Simulation summary

When 1T-Nb2CS2 (+2.25% [1-100]/[0001] shear strain) is calculated with HSE06+D3(BJ), the density of states within about 0.2 eV of the Fermi energy is 0.235 states/eV per atom. We ran PBEsol on ordered Ba0.5Sr0.5Te [P4/mmm] and found that its Voigt–Reuss–Hill shear modulus is 19.41 GPa, its Young's modulus (Voigt–Reuss–Hill average) is 48.86 GPa, its C11 is 58.27 GPa, its C12 is 33.35 GPa and its C13 is 9.52 GPa. We ran PBEsol on Mn3Cd11 [C2/m] and found that its mass per unit volume is 8.805 g/cm³, its nearest-neighbor distance averaged over all atoms is 2.925 Å, its unit cell dimension a is 9.308 Å, its length of lattice vector b is 4.287 Å, its cell parameter along the c axis is 13.43 Å and its conventional unit cell angle β is 99.36 °. When Nb2Ru [I4/mmm] is calculated with HSE06, the computed VBM–CBM gap is 0.00 eV. When YScAl2N4 [R3m] is calculated with r2SCAN, the mass per unit volume is 4.769 g/cm³, the nearest-neighbor distance averaged over all atoms is 2.171 Å, the unit cell dimension a is 3.109 Å, the cell parameter along the c axis is 60.87 Å and the mean distance d_avg of the 6 nearest atoms from the Al site is 2.123 Å. When B2Al5As4Bi3 [R3m] is calculated with OFR2 (remark: doubtful: it includes the strain energy of another functional's geometry), the heat of formation is 0.06 eV/atom. When RbCdCl2Br [P4/mmm] is calculated with r2SCAN, the electron effective mass is 0.24 m0. When CO2 [Pnma] (2 GPa) is calculated with rev-vdW-DF2, the mean atomic volume is 12.6 A^3/atom. As measured, CO2 (Pa-3) at ambient pressure has a volume of 14.82 Å³/atom (150 K, diffraction). We ran HSE06 on URhSn [P-62m] and found that its density of states within about 0.2 eV of the Fermi energy is 0.248 states/eV per atom, its spin polarisation of the electronic states near the Fermi level is 37.02 % and its maximum atom-resolved spin moment is 1.985 μ_B. Experiment gives it an ordered moment of 2.1 μB (for U, neutron scattering). We ran PBEsol on FeCo3Ni [Pmm2] (remark: not the ground state) and found that its mean atomic volume is 10.4 A^3/atom. When Zn4Hg3Se3Te4 [R3m] (-2% biaxial strain in the (0001) plane) is calculated with Stillinger-Weber (force field), the mean atomic volume is 27.2 A^3/atom. We ran OFR2 on Sn2BiScSe2S3 [Cm] and found that its electron effective mass is 0.24 m0.